Computed values

4H-CdI$_{2}$ [P6$_{3}$mc] was studied in HSE06@PBE, where its calculated band gap equals 3.00 eV. In experiments on it, the band gap is 3.47 eV (an indirect gap, at an unstated temperature, from the absorption edge).
Within DFT-PBE, the (010) facet of monoclinic ordered Hf$_{0.5}$Ti$_{0.5}$O$_{2}$ [P2$_{1}$/m] (7.3 Å thick) is found to have a calculated band gap of 3.44 eV. Measurements on Hf0.5Ti0.5O2 (orthorhombic, Pbcn) find an optical gap of 3.42 eV (film, annealed, indirect allowed transition, XPS Hf:Ti 0.38:0.62, optical absorption).
Within vdW-DF-cx, a free-standing 2D crystal of monoclinic MoWS$_{2}$Se$_{2}$ [Pm] (3 ML) is found to have a calculated band gap of 0.16 eV. As measured, MoWS2Se2 (alloy, P63/mmc) has an optical gap of 1.74 eV (nanostructure, UV-Vis absorbance).
Within vdW-DF-C09, a free-standing 2D crystal of CdI2-type VTe$_{2}$ (4 ML) is found to have a calculated band gap of 0.00 eV.
Within DFT-PBEsol, the (100) surface of HfWO4 [Cmmm] (10.1 Å film) is found to have a calculated band gap of 0.00 eV.
Within PBE0@PBE, orthorhombic SiCO$_{4}$ [C222$_{1}$] is found to have a calculated band gap of 9.27 eV.
The (100) surface of AgCuAs2S2 [Pmn21] (5.8 Å film) was studied in DFT (LDA), where its calculated band gap equals 1.00 eV.
Within HSE06+D3(BJ), orthorhombic Hg$_{2}$Mg$_{2}$SeTe$_{3}$ [Pmm2] is found to have a calculated band gap of 1.15 eV.
The (010) facet of orthorhombic Ni$_{3}$Pd$_{2}$Co [Amm2] (3.7 Å thick) was studied in DFT-PBE, where its calculated band gap equals 0.00 eV.
Within DFT-PBE, the (001) facet of monoclinic KSbS$_{2}$ [C2/c] (8.9 Å thick) is found to have a calculated band gap of 1.47 eV. In experiments on bulk KSbS2 (C2/c), the band gap is 1.67 eV (polycrystal, 300 K, database entry flagged as not calculated).
Within PBE0@PBE, monoclinic ordered W$_{0.75}$Mo$_{0.25}$S$_{2}$ [Cm] is found to have a calculated band gap of 1.99 eV. When W0.75Mo0.25S2 (alloy, P63/mmc) is measured, the optical gap is 1.9 eV (1 layer, reflectance contrast at room temperature).
Within DFT-PBE, rhombohedral NiCoGe$_{2}$Si$_{2}$ [R$\bar{3}$m] is found to have a calculated band gap of 0.00 eV.
A sheet of Fe2SSe [P4mm] (3 layers) was studied in rev-vdW-DF2 (remark: doubtful), where its calculated band gap equals 0.00 eV.
Within HSE06+D3(BJ), cubic Cs$_{2}$GeI$_{6}$ [Fm$\bar{3}$m] is found to have a calculated band gap of 0.00 eV.
orthorhombic AlLa$_{3}$O$_{6}$ [Cmc2$_{1}$] was studied in HSE06@PBE, where its calculated band gap equals 6.26 eV.
rhombohedral TaKO$_{3}$ [R3m] was studied in hybrid DFT (HSE06), where its calculated band gap equals 3.51 eV. In experiments on TaKO3 (Pm-3m), the band gap is 3.42 eV.
The (001) facet of C54 TiSi$_{2}$ (10.6 Å thick) was studied in DFT (r2SCAN), where its calculated band gap equals 0.00 eV. In the lab, bulk TiSi2 (Fddd) shows a band gap of 0 eV (a metal, no gap).
Within DFT-PBEsol, the (11-20) surface of Al2CTe [R3m] (5.4 Å film) (remark: doubtful: the gap is so narrow that the bands may be crossed or inverted) is found to have a calculated band gap of 0.13 eV.
Within PBE+rVV10L, Li4RhH4 [I4/m] is found to have a calculated band gap of 0.00 eV.
Within hybrid DFT (HSE06), β-Ga2O3 [C2/m] is found to have a calculated band gap of 4.44 eV. As measured, it has a band gap of 4.9 eV (direct).
Within HSE06@PBE, monoclinic Ga$_{6}$InAlP$_{2}$As$_{6}$ [Cm] is found to have a calculated band gap of 1.49 eV.
Within hybrid DFT (HSE06), orthorhombic Al$_{3}$As$_{2}$P [Imm2] is found to have a calculated band gap of 2.16 eV.
InGaAs2 [P3m1] was studied in HSE03, where its calculated band gap equals 0.30 eV. As measured, Ga0.5In0.5As (alloy, F-43m) has a band gap of 0.72 eV (polycrystal, 300 K, direct, n = 5e16 to 2.5e18 cm-3, photoconductivity).
Within DFT (r2SCAN), the (10$\bar{1}$1) facet of mitrofanovite Pt$_{3}$Te$_{4}$ (10.4 Å thick) is found to have a calculated band gap of 0.00 eV. In the lab, bulk Pt3Te4 (trigonal layered mitrofanovite, R-3m) shows a band gap of 0 eV (metallic, no gap).
The (100) surface of NaZnP [P4/nmm] (6.0 Å film) was studied in HSEsol, where its calculated band gap equals 1.10 eV.
The (110) facet of 3C-SiC [F$\bar{4}$3m] (hydrogen-terminated film, 9.2 Å thick) was studied in HSE06@PBE, where its calculated band gap equals 2.97 eV. Experiment gives bulk SiC (3C, F-43m) a band gap of 2.2 eV (bulk).
The (11$\bar{2}$0) facet of rhombohedral ordered CdS$_{0.6}$Se$_{0.4}$ [R3m] (6.4 Å thick) was studied in revPBE+D3, where its calculated band gap equals 1.89 eV.
The (11-20) surface of Cd2SSe [P3m1] (6.4 Å film) was studied in HSEsol, where its calculated band gap equals 2.71 eV.
The (110) facet of tetragonal Al$_{2}$CuAg [P4mm] (6.0 Å thick) was studied in DFT-PBE, where its calculated band gap equals 0.00 eV.
HfZrS2Se2 [Cm] was studied in DFT (LDA), where its calculated band gap equals 0.34 eV.
Within WC, AgInTe2 [R3m] is found to have a calculated band gap of 0.00 eV. In the lab, AgInTe2 (I-42d) shows a band gap of 1.0 eV (bulk).
InGaAlAsSb2 [Cm] was studied in MS2, where its calculated band gap equals 0.67 eV.